Computed values

fluorite cadmium difluoride (1 1 1) surface, 6.2 Å slab by PET-OMAD-S (machine-learned potential) → surface energy 0.40 J/m²
vacancy-ordered double perovskite cesium chlorostannate by PET-OMAD-S (machine-learned potential) → volume per atom 30.8 A^3/atom [experimental value: volume 30.78 Å³/atom (diffraction)]
Hf3CN2 [I4/mmm], (001) surface, 13.8 Å film by DFT (PBE) → avg. NN distance r_NN 2.242 Å, film thickness t from the outermost nuclear positions 11.56 Å, shortest nearest-neighbor distance 2.163 Å
orthorhombic SiGeO4 [Cmmm], neutral Ge vacancy, 24-atom supercell at -2.25% (001) epitaxial strain, {001} in tetragonal indexing by rSCAN → calculated energy separation between the highest filled and lowest empty states 0.000 eV
monoclinic Sb6SSe4Te4 [Cm] by HSE06@PBE → calculated largest energy gap near the Fermi level 0.462 eV, calculated energy separation between the highest filled and lowest empty states 0.462 eV
monoclinic BiIn2Ag3O6 [C2/m] by MACE-MPA-0+D3(BJ) (machine-learned potential) → volume per atom 16.1 A^3/atom
monoclinic In2SiGeO7 [Cm] by revPBE (remark: doubtful: it includes the strain energy of another functional's geometry) → heat of formation -1.73 eV/atom
monoclinic AlIn2N3 [Cm], neutral N vacancy (site 3 of 6), supercell size: 24 atoms, reference: pure elements by r2SCAN meta-GGA → E_f 3.34 eV
CrB-type scandium monosilicide (0 0 1) surface [Cmcm], 12.7 Å slab by DFT (PBEsol) → surface energy 1.62 J/m²
trigonal NbTaHfC3 [P3m1], neutral C vacancy (next to 3 Hf and 3 Ta), supercell size: 24 atoms, reference: pure elements by DFT (PBEsol) → E_f 1.18 eV
monoclinic Ge2Si3 (0 0 1) surface [C2/m], H-passivated thin film, t = 16.0 Å by DFT (PBEsol) → surface formation energy with respect to the bulk and H2 molecules 0.410 J/m²
W4TeS7, nanosheet by RPBE (remark: doubtful: it includes the strain energy of another functional's geometry) → heat of formation -0.53 eV/atom
tetragonal zinc chromite (ZnCr2O4) [I41/amd], neutral O vacancy, supercell of 28 atoms by r2SCAN meta-GGA → calculated largest energy gap near the Fermi level 1.714 eV, calculated energy separation between the highest filled and lowest empty states 1.714 eV
α-quartz germanium(IV) oxide [P3221], neutral O vacancy, supercell of 27 atoms by B3LYP → calculated largest energy gap near the Fermi level 5.250 eV, calculated energy separation between the highest filled and lowest empty states 5.250 eV [experimental value: undoped GeO2 (hexagonal, quartz type, P3121): band gap 6.6 eV]
CuAu-type BiNa by r2SCAN meta-GGA → volume per atom 28.2 A^3/atom
tetragonal scandium orthoniobate (ScNbO4) [I-4m2] by mBJ (remark: doubtful) → hole effective mass m_h* harmonically averaged over directions 2.760 m_0